Calculated properties

Q: What does DFT-PBEsol give for GaAlMg3S6 (R3m)?
A: The C13 is 60.39 GPa, the C33 is 84.95 GPa, the C44 is 16.77 GPa, the VRH Poisson's ratio is 0.397, the longitudinal sound velocity v_l (polycrystalline) is 5.740 km s⁻¹ and the transverse sound velocity v_t of the polycrystalline aggregate is 2.369 km s⁻¹.

When unstrained ZrN (Fm-3m) is measured, the volume is 11.99 Å³/atom (diffraction).
Q: What does PET-OMAD-S (machine-learned potential) give for rock salt ZrN (Fm-3m) (-1.5% uniaxial strain along [111])?
A: The atomic volume is 11.7 A^3/atom.

Q: What does DFT (LDA) give for TaRuAs (F-43m)?
A: The atomic volume is 16.8 A^3/atom.

Task: estimate the rev-vdW-DF2 result for Pb6S5Te (C2/m).
Answer: polycrystalline shear modulus in the Voigt-Reuss-Hill approximation 27.29 GPa, isotropic Young's modulus in the Voigt–Reuss–Hill (VRH) scheme 69.02 GPa, VRH Poisson's ratio 0.265, longitudinal sound velocity v_l (polycrystalline) 3.419 km s⁻¹ and transverse sound velocity v_t of the polycrystalline aggregate 1.934 km s⁻¹

Task: estimate the PBEsol0 result for GaMnInF6 (P312) (-1.5% biaxial strain in the (0001) plane).
Answer: lowest Γ-point phonon frequency excluding acoustic modes (imaginary reported as negative) 52.85 cm^-1

Q: What does DFT-HSE06 give for Ni9SnMn2 (P-3m1)?
A: The formation energy is -0.24 eV per atom.

Q: What does DD-RSH-CAM give for ZrMgTeO6 (P312)?
A: The calculated minimum vertical band gap is 5.979 eV.

Measurements on unstrained VYO4 (I41/amd) find a highest zone-centre phonon of 891.1 cm⁻¹ (Raman).
Task: estimate the DFT-PBEsol result for VYO4 (I41/amd) (-1.5% biaxial strain in the (001) plane) (remark: without LO-TO splitting).
Answer: highest Γ-point phonon frequency 920 cm^-1

In the lab, In (I4/mmm) shows a volume of 25.49 Å³/atom (diffraction).
Task: estimate the SevenNet-l3i5 (machine-learned potential) result for bcc In.
Answer: atomic volume 27.8 A^3/atom

Q: What does DFT-PBEsol give for Sr2TeCl2 (P-3m1)?
A: The atomic volume is 31.0 A^3/atom.

Q: What does DFT (LDA) give for InGeGaSe3 (Fmm2)?
A: The density of electronic states g(E) within roughly 0.4 eV on either side of the Fermi level is 0.325 states/eV per atom.

Task: estimate the DFT (LDA) result for RuCu3 (Pm-3m) (remark: without LO-TO splitting).
Answer: highest Γ-point phonon frequency 262 cm^-1

Task: estimate the DFT-PBEsol result for InSrLa2 (P4/mmm).
Answer: Fermi velocity averaged over the Fermi surface 1.967 10⁵ m/s, unscreened plasma energy averaged over polarisation directions 2.957 eV, ab-plane unscreened plasma frequency 3.353 eV, unscreened plasma frequency along c 1.937 eV, bulk resistivity × MFP, directional mean 15.04 10⁻¹⁶ Ω m² and bulk resistivity × MFP, basal plane 12.20 10⁻¹⁶ Ω m²

Q: What does MACE-MPA-0 (machine-learned potential) give for Ga3Ag2 (P-3m1)?
A: The C44 is 4.14 GPa, the VRH Poisson's ratio is 0.459, the longitudinal sound velocity v_l (polycrystalline) is 2.998 km s⁻¹, the transverse sound velocity v_t of the polycrystalline aggregate is 0.825 km s⁻¹ and the Debye temperature (elastic) is 103.8 K.

Q: What does DFT-r2SCAN give for Ba2ScAuO4 (P4/mmm) (remark: without LO-TO splitting)?
A: The highest Γ-point phonon frequency is 679 cm^-1.

When unstrained ZnCu2SiTe4 (stannite, I-42m) is measured, the band gap is 1.47 eV (300 K, direct).
Q: What does B3LYP give for stannite ZnCu2SiTe4 (+1.5% uniaxial strain along [110], other dimensions held)?
A: The calculated minimum vertical band gap is 1.166 eV, the E(ε) − E(0) is 1.643 meV per atom and the uniaxial stress (tension positive) is 1.216 GPa.

Task: estimate the SevenNet-l3i5+D3(BJ) (machine-learned potential) result for SnSi3O8 (P-4) (remark: doubtful: the cell is unstable against strain in DFT).
Answer: polycrystalline shear modulus in the Voigt-Reuss-Hill approximation 11.96 GPa, isotropic Young's modulus in the Voigt–Reuss–Hill (VRH) scheme 30.55 GPa, C11 57.33 GPa, C12 -17.90 GPa, C13 20.10 GPa and C33 75.14 GPa

Q: What does optB88-vdW give for PdK2Cl4 (P4/mmm)?
A: The m_e* is 0.92 mₑ.

Task: estimate the DFT-HSE06 result for Sn2Ge3Si3 (Cm).
Answer: atomic volume 24.5 A^3/atom

Task: estimate the vdW-DF result for Al2CO (R-3m) (+2% biaxial strain in the (11-20) plane).
Answer: atomic volume 10.7 A^3/atom

Task: estimate the rVV10 result for Pt2ZrS5Se (P3m1) (remark: doubtful: the gap is so narrow that the bands may be inverted).
Answer: hole effective mass (harmonic mean over directions) 0.806 mₑ

Q: What does r2SCAN+D3(BJ) give for ZrPt2Se6 (P-3m1)?
A: The density of electronic states g(E) within roughly 0.2 eV on either side of the Fermi level is 0.095 states/eV per atom.

Q: What does DFT-PBEsol give for GaInZn4O7 (P63/mmc) (-3.6% biaxial strain in the (11-20) plane) (remark: doubtful)?
A: The static k value is 11.2.

Q: What does DFT-HSE06 give for Ag2SnCdCl6 (R3)?
A: The atomic volume is 26.2 A^3/atom.